Computed values

We ran r²SCAN on cesium fluoride (F-43m) and found that its formation energy is -2.76 eV atom⁻¹. Experiment gives CsF (Fm-3m) a formation enthalpy of -131.7 kcal/mol (from solid metal and gaseous halogen).

We ran r²SCAN on Li4SrP2 (R-3m) and found that its electronic contribution to the dielectric constant from r2SCAN is 6.68.

We ran r²SCAN on BaLa2MnS5 (I4/mcm) and found that its formation energy is -2.22 eV atom⁻¹.

We ran GGA-PBE on Nb5Cu4Si4 (I4/m) and found that its V/N is 14.6 A^3/atom. Experimentally, it has a volume of 14.38 Å³/atom (diffraction).